1. Ti$_{4}$Ga$_{3}$ (space group P6/mmm): SCAN+rVV10 formation energy -0.55 eV per atom
2. BaZrAg (space group P4/nmm): r2SCAN formation energy 0.13 eV per atom
3. MgZr$_{3}$ (space group I4/mmm): r2SCAN resistivity at 300 K 67.3 μΩ cm
4. ilmenite-type MgTiO$_{3}$, (11$\bar{2}$0)-plane biaxial strain: +3%, cell clamped out of plane: r2SCAN lowest optical phonon at the zone centre (negative if imaginary) 200.3 cm⁻¹, mean electronic relative permittivity 4.356, long-wavelength refractive index (mean over directions) 2.087 [measured: unstrained MgTiO3 (geikielite (hexagonal), R-3): refractive index = 2.19 (mean index)]
5. YTiC (space group P4/nmm): PBEsol formation energy -0.24 eV per atom
6. Cu2BeSiS3Se (space group Cm): PBEsol formation energy -0.57 eV per atom
7. In$_{2}$Al$_{5}$As$_{4}$Sb$_{3}$ (space group R3m): HSE06 mean electron effective mass 0.09 electron masses
8. WZnAl$_{2}$ (space group I$\bar{4}$m2), -2% (001) biaxial strain: PBEsol density of states within about 0.2 eV of the Fermi level 0.142 states/eV per atom, energy relative to the unstrained cell 14.27 meV/atom, mean in-plane stress, positive in tension -8.279 GPa
9. Mg$_{2}$La$_{3}$Ag (space group P4/mmm): PBEsol volume 28.6 Å³ per atom
10. Ni2Cu3Al2 (space group C2/m): HSE06 computed band gap 0.00 eV
11. KAgSe (space group Cmcm): HSE06 volume 30.5 Å³ per atom [measured: KAgSe (P4/nmm): volume = 25.84 Å³/atom (diffraction)]
12. BaMgCu (space group P4/nmm): HSEsol computed band gap 0.00 eV